Computed values

revPBE gives hexagonal close-packed Ti an average volume per atom of 17.7 Å^3/atom. Experimentally, it has a volume of 17.66 Å³/atom (diffraction). PET-OMat-S (machine-learned potential) gives orthorhombic RhMnLiO4 (space group Imma) an average volume per atom of 10.7 Å^3/atom. PBEsol gives Co4AlSi (space group P-6m2) (remark: doubtful) an average volume per atom of 10.6 Å^3/atom. MACE-MPA-0 (machine-learned potential) predicts that monoclinic ordered Hf0.5Zr0.5O2 (space group Pc) has an average volume per atom of 11.5 Å^3/atom. PET-OMat-S (machine-learned potential) predicts that rhombohedral Ag5Ge2 (space group R-3m) has an average volume per atom of 18.9 Å^3/atom. optB88-vdW gives hexagonal diamond Si an average volume per atom of 21.0 Å^3/atom. In the lab, Si (Fd-3m) shows a volume of 20.02 Å³/atom (diffraction). PBE predicts that hexagonal Al2Sn2AgPd (space group P-6m2) has an average volume per atom of 20.9 Å^3/atom. PBEsol gives tetragonal RuWTa2 (space group P4/mmm) (-1.5% uniaxial strain along [110]) an average volume per atom of 15.9 Å^3/atom. PET-MAD-S 1.6+D3(BJ) (machine-learned potential) gives tetragonal ordered Sc0.5Al0.5N (space group P4/mmm) (+3% biaxial strain in the (100) plane) an average volume per atom of 10.3 Å^3/atom. PBE+U predicts that monoclinic CoCu2LiF7 (space group C2/c) has an average volume per atom of 12.2 Å^3/atom. PBE gives trigonal NiCoPtSi6 (space group P3m1) (at 4.5 GPa) an average volume per atom of 13.8 Å^3/atom. r2SCAN gives wurtzite AlN (+1.6% uniaxial strain along [0001]) an average volume per atom of 10.5 Å^3/atom. In experiments on unstrained AlN (P63mc), the volume is 10.43 Å³/atom (diffraction). PET-MAD-S 1.6 (machine-learned potential) predicts that tetragonal ordered Cd0.5Zn0.5O (space group P-4m2) has an average volume per atom of 13.8 Å^3/atom. PBE gives hexagonal AlTi (space group P-6m2) (+2% biaxial strain in the (0001) plane) an average volume per atom of 17.1 Å^3/atom. MACE-MPA-0+D3(BJ) (machine-learned potential) predicts that beta-In2S3 has an average volume per atom of 23.6 Å^3/atom. In experiments on it, the volume is 23.49 Å³/atom (293 K, diffraction). PBEsol gives Sr2Hg4CdSn (space group R-3m) an average volume per atom of 25.5 Å^3/atom. PET-MAD-S 1.6 (machine-learned potential) predicts that beta-tin Ge (space group I4_1/amd) has an average volume per atom of 18.7 Å^3/atom. In the lab, Ge (Fd-3m) shows a volume of 22.63 Å³/atom (298 K, diffraction). PBE predicts that cubic HgMoTa2 (space group Fm-3m) has an average volume per atom of 18.1 Å^3/atom. PBE gives La2BiAlO6 (space group P4/mmm) an average volume per atom of 14.4 Å^3/atom. LDA predicts that hexagonal ZrN (space group P6_3/mmc) has an average volume per atom of 11.6 Å^3/atom. When ZrN (Fm-3m) is measured, the volume is 11.99 Å³/atom (diffraction). PBEsol predicts that trigonal VWC2 (space group P3m1) has an average volume per atom of 11.8 Å^3/atom. r2SCAN gives NbWO4 (space group Pmn21) an average volume per atom of 11.4 Å^3/atom. EAM (force field) predicts that orthorhombic Ni2Pd (space group Immm) has an average volume per atom of 12.4 Å^3/atom. PET-OMat-S (machine-learned potential) gives SiO2 (space group P6422) (+1.2% uniaxial strain along [1-100]) an average volume per atom of 14.1 Å^3/atom. Measurements on unstrained SiO2 (P6222) find a volume of 13.23 Å³/atom (diffraction).